Calculated properties

At the MACE-MPA-0 (machine-learned potential) level, hexagonal vanadium monoselenide (VSe) in P6₃/mmc (+2% uniaxial strain along [0001]) (remark: not the ground state) shows a volume of 18 Å³ per atom. Experimentally, unstrained VSe (P63/mmc) has a volume of 16.59 Å³/atom (diffraction). At the MACE-MPA-0+D3(BJ) (machine-learned potential) level, Hg6BeS2Se5 in R3m shows a G_H of 11.54 GPa, a Hill-averaged Young's modulus of 32.24 GPa, an elastic constant C11 of 65.61 GPa, an elastic constant C12 of 40.64 GPa, an elastic constant C13 of 41.36 GPa and an elastic constant C33 of 100.0 GPa. At the WC level, orthorhombic TiCoNiZn in F222 (remark: doubtful: the average over energy may be far from the value at the Fermi level itself, and can even change the other way) shows a density of electronic states g(E) within roughly 0.4 eV on either side of the Fermi level of 0.607 states/eV per atom. At the r2SCANh level, monoclinic Sr₂PbSnO₆ in P2₁/c shows a calculated energy gap of 2.4 eV.